According to BEEF-vdW, Cr3Si in Pm-3n has a spin contribution to the Cr magnetic moment of 0.00 μB.
At the HSE06+D3 level, spinel cadmium chromium sulfide in Fd-3m (remark: D3 may have made this false) shows an electronic dielectric constant of 7.35. Experiment gives it an electronic permittivity of 7.84 (spinel, 300 K).
According to r2SCAN+rVV10, rock-salt barium selenide has a C33 of 95.4 GPa, a C44 of 16.0 GPa and a C66 of 16.0 GPa.
At the B3LYP level, α-phosphorus sesquisulfide (remark: it relaxed far from the starting structure) shows an enthalpy of formation of -0.21 eV atom⁻¹. Experimentally, it has a formation enthalpy of -224.6 kJ/mol (298 K).
At the PBE0 level, α-gadolinium shows a polycrystalline shear modulus G of 30.0 GPa, an isotropic modulus of elasticity E of 71.9 GPa, an isotropic Poisson's ratio of 0.197, a C11 of 82.9 GPa, a C12 of 24.3 GPa and a C13 of 13.3 GPa. As measured, it has a shear modulus of 21.8 GPa (CRC handbook value), a Young's modulus of 56.2 GPa (low reliability), a Poisson's ratio of 0.259 (α (hcp)), a C11 of 66.67 GPa (hexagonal, single crystal, 298 K), a C12 of 25.59 GPa (quoted from Palmer) and a C13 of 20.73 GPa (single crystal, 300 K).
At the rev-vdW-DF2 level, EuTiO3 in Pm-3m shows an enthalpy of formation of -3.37 eV atom⁻¹.
At the SCAN level, magnesium plumbide (Mg2Pb) in Fm-3m shows a polycrystalline shear modulus G of 29.6 GPa, an isotropic modulus of elasticity E of 71.8 GPa, an isotropic Poisson's ratio of 0.211, a C11 of 76.1 GPa, a C12 of 24.2 GPa and a C13 of 24.2 GPa. Experimentally, it has a shear modulus of 28.4 GPa (Voigt average from measured stiffnesses), a Young's modulus of 68.2 GPa, a Poisson's ratio of 0.21, a C11 of 71.7 GPa and a C12 of 22.1 GPa.
At the RPBE level, wakefieldite (yttrium orthovanadate) shows an enthalpy of formation of -2.91 eV atom⁻¹.
According to rev-vdW-DF2, rock-salt europium sulfide has a polycrystalline shear modulus G of 42.2 GPa, an isotropic modulus of elasticity E of 102 GPa, an isotropic Poisson's ratio of 0.206, a C11 of 155 GPa, a C12 of 9.0 GPa and a C13 of 9.0 GPa. Experimentally, it has a C11 of 130 GPa (ultrasonic velocity) and a C12 of 11 GPa (ultrasonic velocity).
According to r2SCAN, L12 Fe3Pt has a cell volume per atom of 13.2 Å³/atom. As measured, it has a volume of 14.49 Å³/atom (diffraction).
At the r2SCANh level, Ti3O5(OH)2 in C2/m (on the r2SCAN+rVV10 structure) shows a calculated band-gap energy of 4.44 eV. In experiments on Ti3O5(OH)2 (layered trititanate, C2/m), the band gap is 3.65 eV (nanostructure, UV-vis diffuse reflectance).
At the RPBE level, Ce15B8N25 in R-3c shows a unit-cell parameter a of 14.277 Å and a unit-cell edge length c of 21.045 Å. Experimentally, it has a = 14.5, c = 21.155 Å (diffraction).
According to r2SCAN, klockmannite CuSe in P63/mmc has a cohesive energy per atom of 3.40 eV atom⁻¹. Measurements on it find a cohesive energy of 603 kJ/mol, or 3.12 eV per atom (heats of formation).
According to r2SCAN+D3, zinc tungstate (ZnWO4) in P2/c has a highest vibrational frequency at Γ including longitudinal-transverse optical splitting of 906 cm-1.
According to vdW-DF2, CsCl-type RuGa has an enthalpy of formation of -0.07 eV atom⁻¹. In the lab, RuGa (Pm-3m) shows a formation enthalpy of -70.8 kJ/mol (powder, high-temperature direct synthesis calorimetry).
At the HSE06 level, Ag2MoO4 in Fd-3m shows a unit-cell parameter a of 9.389 Å. In experiments on it, a = 9.28 Å (H1_1 (spinel type), diffraction).